ordered In0.25Ga0.75S (P3m1, No. 156) / PBE+D3(BJ) / calculated bandgap 1.2 eV
Cd2MgBr6 (P-3m1) / HSE06@PBE / calculated bandgap 3.1 eV
GeSi2 (C2/m, No. 12), uniaxial [100] strain of +3.6% / TPSS / calculated bandgap 0.4 eV
AlB2N3 (Cmcm, No. 63) / HSE06@PBE / calculated bandgap 4.8 eV
scandium orthoniobate (P-4m2, No. 115) / GW (G0W0@PBE) / calculated bandgap 3.0 eV [observed: ScNbO4 (monoclinic wolframite-type, P2/c): band gap = 4.8 eV (powder, UV-vis diffuse reflectance)]
SnGaSr (P63/mmc, No. 194) / B3LYP / calculated bandgap 0.0 eV
Sn2SSe3 (P-3m1), +2% uniaxial strain along [1-100] / HSE06@PBE / calculated bandgap 1.0 eV
HfIn2CdO4 (P-3m1, No. 164) / r2SCAN+rVV10 / calculated bandgap 0.0 eV